First-principles data

MgMnTe4 (P2_1/c, monoclinic) by DFT (PBEsol) => net magnetic moment μ 0.18 Bohr magnetons per atom
Sr2Fe2OS2F2 (I4/mmm), +1% uniaxial strain along [100] by DFT (PBE) => net magnetic moment μ 0.87 Bohr magnetons per atom
Co2Ag (I4/mcm, tetragonal), cell parameters taken from Co2Cu by DFT (PBEsol) => net magnetic moment μ 1.06 Bohr magnetons per atom
Ti2Nb3CrN6 (P3m1, trigonal), uniaxial [11-20] strain of +2% by DFT (PBE) => net magnetic moment μ 0.18 Bohr magnetons per atom
FeAu7 (I4/mmm, tetragonal), uniaxial [110] strain of -1% by DFT (PBEsol) => net magnetic moment μ 0.00 Bohr magnetons per atom
VPtTe4 (C2/m), -2.25% uniaxial strain along [001], other dimensions held by DFT (LDA) => net magnetic moment μ 0.23 Bohr magnetons per atom
VReS4 (P-3m1), at 0.5 GPa by rev-vdW-DF2 => net magnetic moment μ 0.09 Bohr magnetons per atom
Mg2VCr2O8 (Cmce) by DFT (r2SCAN) => net magnetic moment μ 0.38 Bohr magnetons per atom
CeCu2Ge2 (I4/mmm, tetragonal) by DFT (PBE) => net magnetic moment μ 0.12 Bohr magnetons per atom
MnCo3 (P4/mmm), -1% biaxial strain in the (001) plane by DFT (PBEsol) => net magnetic moment μ 2.06 Bohr magnetons per atom; vs measured: unstrained Co0.75Mn0.25 (alloy, Fm-3m): saturation moment per atom 0.5 μB (magnetisation)
RuCo3Si4 (R3), -3% uniaxial strain along [1-100] by DFT (PBEsol) => net magnetic moment μ 0.10 Bohr magnetons per atom
Cr4MnFeB4 (P4/m), +1.5% uniaxial strain along [001] by WC => net magnetic moment μ 0.32 Bohr magnetons per atom